Benchmark for GdScGe (I4/mmm)

Lattice constant c: experiment: 15.598 Å (295 K, powder diffraction); 15.524 Å (powder X-ray diffraction) | calculated: GGA-PBEsol 15.55 Å
Net moment: experiment: 2.37 μB/atom (from the magnetisation at 70 kOe) | calculated: r²SCAN 2.683 μB/atom; MS0 2.662 μB/atom; GGA-PBE 2.62 μB/atom; HSE12s 2.647 μB/atom; GGA-PBEsol 2.61 μB/atom; HSE 2.649 μB/atom; rMS-RPBEl 2.66 μB/atom; v2-sregTM 2.635 μB/atom; PBEsol+SOC 2.59 μB/atom
Lattice constant a: experiment: 4.256 Å (powder X-ray diffraction); 4.259 Å (295 K, powder diffraction) | calculated: GGA-PBEsol 4.193 Å